- MoCs$_2$OF$_5$, slab model of the (100) surface, about 10 Å thick ({110} on the underlying cubic axes): SOGGA magnetic moment 0.11 μB/atom
- K2MnCl4Br2 (I4/mmm), (101) surface, 5.7 Å film: PBEsol+U+SOC magnetic moment 0.33 μB/atom
- ordered PuAs$_{0.25}$P$_{0.75}$ (No. 221): HSE06 magnetic moment 2.49 μB/atom
- Bi$_2$CuU (No. 129), (100) slab, 4.5 Å film: r²SCAN+SOC (remark: not the ground state) magnetic moment 0.71 μB/atom
- MoTaSi, slab model of the (010) surface, about 12 Å thick ({100} on the underlying tetragonal axes), with Ti for the outermost Ta: r²SCAN magnetic moment 0.19 μB/atom
- In$_5$Ti$_4$Sc (No. 123), (101) slab, 11.9 Å film: r²SCAN (remark: doubtful) magnetic moment 0.28 μB/atom
- AlFe$_2$ (No. 141), (001) slab, 16.7 Å film: r²SCAN magnetic moment 1.65 μB/atom
- lanthanum vanadite (No. 62): EV93 (remark: not the ground state) magnetic moment 0.40 μB/atom
- IrZn$_7$Cr (No. 44): MGGAC magnetic moment 0.40 μB/atom
- SnCoU (No. 189): GGA-PBEsol magnetic moment 0.63 μB/atom [measured: saturation moment per atom 0.4033 μB]
- Ni$_4$Pt$_2$Co (No. 160): GGA-PBEsol magnetic moment 0.69 μB/atom
- MnCo4Ni4, (100) film, about 11 Å thick (on the ordered crystal's own axes), with Fe for the outermost Ni: r²SCAN magnetic moment 1.88 μB/atom
- CsCrVCl6 (P312), (11-20) surface, 12.4 Å film: HSE06 magnetic moment 0.67 μB/atom
- RhPtNiGa (F-43m), (110) surface, 8.4 Å film: GGA-PBEsol magnetic moment 0.26 μB/atom
- AgNiF$_2$ (No. 166), (11$\bar{2}$0) slab, 7.3 Å film: r²SCAN magnetic moment 0.47 μB/atom
- RhCo, (110) film, about 9 Å thick ({100} on the underlying cubic axes), with Nb for the outermost Co: GGA-PBEsol magnetic moment 0.52 μB/atom
- CoFe$_3$Mn (No. 65), (010) slab, 9.9 Å film: HSE06 magnetic moment 2.76 μB/atom
- AlCe, slab model of the (110) surface, about 9 Å thick, with Y for the outermost Ce: rVV10 magnetic moment 0.29 μB/atom
- V$_3$CaO$_8$ (No. 12), (110) slab, 14.0 Å film: vdW-DF2 magnetic moment 0.08 μB/atom
- Co$_3$FeGe (No. 63), (001) slab, 5.9 Å film: optB88-vdW magnetic moment 1.38 μB/atom
- NiPt$_2$Co (No. 166), (11$\bar{2}$0) slab, 8.0 Å film: r²SCAN magnetic moment 0.95 μB/atom
- AlPt$_2$Co$_3$ (No. 123): r²SCAN+rVV10 magnetic moment 0.96 μB/atom
- Al$_3$Mn$_4$Ta (No. 123), (110) slab, 6.3 Å film: GGA-PBEsol magnetic moment 1.10 μB/atom
- Ni$_2$PtCo$_2$, slab model of the (110) surface, about 7 Å thick (on the ordered crystal's own axes), with Pd for the outermost Pt: BEEF-vdW magnetic moment 1.02 μB/atom